DFT results

| Formula | Symmetry | Method | Volume [Å³ per atom] | expt. |
|---|---|---|---|---|
| PbHg6S7 | R3m | r²SCAN | 27.3 | - |
| 3C-metallic silver | - | PBEsol | 16.7 | volume 16.87 Å³/atom (diffraction) |